InBP2, slab model of the (11-20) surface, thickness ≈ 7 Å, indices referred to the ordered cell, Sb substituted for the outermost P
functional: r²SCAN
CBM depth below vacuum: 4.26 eV

rock-salt SnSe(001) surface in Fm-3m, t_film = 8.9 Å
functional: HSE
remark: doubtful: the step to a band edge, which was taken from another method's bands, may not hold here
ionization potential (IP): 4.22 eV
observed: SnSe (orthorhombic (GeS-type, Pnma)): ionisation energy 4.92 eV ((100) face, XPS secondary cut-off)

alpha-Ge3N4, neutral Va_{N} defect (site 2 of 4), 28-atom host supercell
functional: GGA-PBE
average outward relaxation of the first-neighbor shell around the defect: -0.070 angstrom
maximum host-atom displacement: 0.127 angstrom

baddeleyite-type HfO2(010) surface, t_film = 5.2 Å
functional: HSE06@PBE
ionization potential (IP): 5.05 eV

MnGaGe in P4/nmm, Ti substituting for Mn, 12.5% Ti
functional: LDA
density of states within about 0.4 eV of the Fermi energy: 0.571 states/eV per atom
spin polarization near the Fermi level: -11.19 %
total spin moment ms of the cell: 14.11 μ_B
maximum local spin moment: 2.108 μ_B

ScSb, slab model of the (001) surface, approximately 12 Å thick, with Y on the outermost Sc sites
functional: GGA-PBE
E_vac − EF: 4.10 eV

Cd2HgSTe2(010) surface in Imm2, t_film = 6.7 Å
functional: SCAN
CBM depth below vacuum: 4.14 eV

Hf4CN3 in Pm-3m, neutral N_{i} defect, 32-atom host supercell
functional: r²SCAN
density of states within about 0.4 eV of the Fermi energy: 0.242 states/eV per atom

chalcopyrite CuGaTe2(110) surface, t_film = 4.2 Å
functional: HSE03
calculated min. direct gap: 2.067 eV
observed: CuGaTe2 (I-42d): band gap 1.24 eV (300 K, p-type)

Ba3Zr2HfO9 in P-3m1, Sr_{Ba} defect (site 2 of 2), 1/6 substitution
functional: HSE06@PBE
remark: doubtful
calculated largest energy gap near the Fermi level: 5.102 eV

TiRuO4(010) surface in Cmmm, t_film = 6.6 Å
functional: HSE
net spin moment: 0.33 μB/atom

InGaNAs in R3m, O_{N} defect, 1/7 substitution
functional: MACE-MPA-0 (machine-learned potential)
substitution energy: -2.76 eV